Calculated properties

Experiment gives SeBr (Aea2) a = 14.069, b = 6.744, c = 5.309 Å (diffraction, on the paper's own axes).
Q: What does rev-vdW-DF2 give for alpha-selenium monobromide?
A: The lattice constant a is 15.16 Å, the lattice constant b is 6.379 Å, the lattice constant c is 4.724 Å, the density is 4.620 g/cm³, the mean distance to the nearest neighbour is 2.403 Å and the shortest distance from Br to its first shell of neighbours is 2.466 Å.

Q: What does SCAN give for the Ni-Sn compound NiSn (Pm-3m) (same cell size and shape as NiAl)?
A: The density of states within about 0.2 eV of the Fermi level is 0.296 states/eV per atom, the mean Fermi velocity is 5.583 10⁵ m/s and the largest spin moment on one atom is 0.000 μB.